compound & space group & measured & functional & remark & atomic volume [Å³/atom] \\
\hline
InGa$_3$AlP$_2$As$_3$ & No. 8 & - & LDA & - & 22.2 \\
Mg$_3$ZnO$_4$ & No. 65 & - & PBEsol & - & 9.5 \\
Sb2O2BrI & P4mm & - & PBE+D3(BJ) & - & 21.3 \\
V3MoO6 & R3 & - & r2SCAN & doubtful & 10.3 \\
hcp scandium & No. 194 & volume = 24.81 Å³/atom (diffraction) & PBEsol & - & 23.6 \\
In$_3$Sb$_2$As & No. 36 & - & MACE-MPA-0 (machine-learned potential) & - & 33.8 \\
MgZnO$_2$ & No. 65 & - & LDA & - & 12.1 \\
GeHf$_2$SnSi$_2$N$_8$ & No. 6 & - & PET-OMat-S (machine-learned potential) & - & 14.0 \\
Pb$_2$ZrHfO$_6$ & No. 25 & - & PBE & - & 14.6 \\
rock-salt lithium chloride & - & volume = 17.00 Å³/atom (diffraction) & PBEsol & - & 16.2 \\
fcc lithium & - & volume = 21.35 Å³/atom (diffraction) & r2SCAN & - & 21.1 \\
SnGe & No. 160 & - & GFN1-xTB (tight binding) & - & 28.7 \\
InAlN$_2$ & No. 156 & - & r2SCAN & - & 12.9 \\
Bi$_2$O$_2$Se (bismuth oxyselenide) & No. 139 & volume = 18.49 Å³/atom (diffraction) & r²SCAN+D4 & - & 18.4 \\
CdO & Fm-3m & volume = 12.94 Å³/atom (diffraction) & PBEsol & - & 12.9 \\
GaAlAsSb & P3m1 & - & PET-OMAD-S (machine-learned potential) & - & 25.9 \\
LaY$_2$Al$_3$O$_9$ & No. 164 & - & SevenNet-0 (machine-learned potential) & - & 10.6 \\
MnBiRu$_2$O$_6$ & No. 146 & - & CHGNet 0.3.0 (machine-learned potential) & doubtful: it relaxed to a cell whose proportions differ from the given one's by over 8% & 12.0 \\
In$_2$GaPAs$_2$ & No. 8 & - & PET-MAD-S 1.6 (machine-learned potential) & - & 25.6 \\
ZrC & I4/mmm & ZrC (Fm-3m): volume = 12.98 Å³/atom (298 K, diffraction) & PBEsol & - & 12.7 \\
wurtzite magnesium telluride & - & volume = 33.00 Å³/atom (diffraction) & r²SCAN+D3(BJ) & - & 33.1 \\
Cs$_2$NaLiSiO$_4$ & No. 1 & - & PBE & - & 18.0 \\
L12 Ag$_3$Au & No. 221 & - & PBE & - & 17.8 \\
HfZr$_4$Se$_{10}$ & No. 166 & - & PET-MAD-S 1.6 (machine-learned potential) & - & 22.3 \\